First-principles data

crystal, symmetry, system, functional, result, measured
MgMoTe2Cl2, P3m1, -, rev-vdW-DF2, atomic volume 24.4 Å^3/atom, -
Na2Hf2Sb2O, I4/mmm, -, r²SCAN, E_form -1.25 eV atom⁻¹, -
Sc3AgN, Pm-3m, -, r²SCAN, largest local moment 0.14 μB; μ_0M_s 0.16 T; magnitude of the spin polarization at the Fermi level 62 %; ferromagnetic stabilization energy relative to the lowest competing magnetic order 19 meV per magnetic atom, -
Hg3SnF6, C2/m, -, r2SCAN+rVV10, volumetric mass density 8.13 g cm⁻³; formation energy with respect to competing phases -20 meV per atom; cohesive energy per atom 3.06 eV atom⁻¹, -
NaCdP, Pnma, -, r²SCAN, "electron effective mass for density of states calculations 0.08 m0; m*_e along the lightest axis 0.07 m0; m*_e along the heaviest axis 0.10 m0; energy of the next band above the CBM at the same k-point, relative to the CBM 0.51 eV; valence-band DOS effective mass 1.02 m0; effective hole mass m_h* along the direction of smallest mass 0.33 m0", -
RhSi, Pnma, -, PBEsol, phonon-limited resistivity along the most conductive direction at 300 K 29.12 micro-ohm cm; ρ_max/ρ_min over crystal directions 9.02; electron-phonon resistivity at 77 K in the Ziman approximation 9.69 micro-ohm cm; phonon-limited temperature coefficient of resistivity α (300 K) 0.37 % per K; Drude transport lifetime τ_tr at T = 300 K 15.4 fs; plasma frequency (PBEsol) 2.36 eV, "RhSi (phase not stated): plasma energy = 1.39 eV (unscreened, free-carrier (Drude) response, optical conductivity)"
cubic antiperovskite K3OBr, -, -, r2SCAN+rVV10, "electron effective mass for density of states calculations 0.39 m0; m*_e along the lightest axis 0.40 m0; m*_e along the heaviest axis 0.40 m0; energy of the next band above the CBM at the same k-point, relative to the CBM 1.57 eV; valence-band DOS effective mass 5.47 m0; effective hole mass m_h* along the direction of smallest mass 1.83 m0", -
Ba2ScPaO6, R-3, -, r2SCAN+rVV10, volumetric mass density 6.95 g cm⁻³; formation energy with respect to competing phases -80 meV per atom; cohesive energy per atom 6.97 eV atom⁻¹, -
MgHgIn, P4mm, "wavelength: 250, thickness: 10", "PBEsol, from the optical spectrum", Drude plasma frequency 7.81 eV, -
KAlH2F2, P4/mbm, -, r2SCAN+rVV10, E_form -1.94 eV atom⁻¹, -
BiI3, R-3c, -, HSE06, theoretical min. direct gap 2.07 eV, "BiI3 (R-3): smallest direct gap = 1.96 eV (single crystal, spectroscopic ellipsometry)"
Li2SiO3, Cmc2_1, gap: G0W0, "the Bethe-Salpeter equation (on r2SCAN's bands, from G0W0's gap)", theoretical first bright exciton energy (based on the G0W0 gap) 8.11 eV, -